Simulation summary

Ba2TiSnO6 (P4/mmm, #123), +3% uniaxial strain along [100] | rigid-ion Morse (force field) | volume: 13.6 Å³/atom
SnGeO2 (P4/nmm), +1.5% biaxial strain in the (001) plane | rev-vdW-DF2 | volume: 16.4 Å³/atom
GaP (R-3m), -1% biaxial strain in the (11-20) plane | MACE-MPA-0+D3(BJ) (machine-learned potential) | volume: 19.8 Å³/atom [expt.: unstrained GaP (F-43m): volume 20.24 Å³/atom (diffraction)]
LaLuSc2O6 (I-42m, #121) | r2SCAN | volume: 12.6 Å³/atom
GdYN2 (P-6m2, #187) | PET-OMat-S (machine-learned potential) | volume: 17.7 Å³/atom
In3AlPAs3 (R3m, #160), +0.75% biaxial strain in the (0001) plane | LDA | volume: 25.8 Å³/atom
Hf2Rh3Pt3B2 (P4mm, #99) | MACE-MPA-0 (machine-learned potential) | volume: 15.0 Å³/atom
InGa5N5Sb (P3m1, #156) | LDA | volume: 14.1 Å³/atom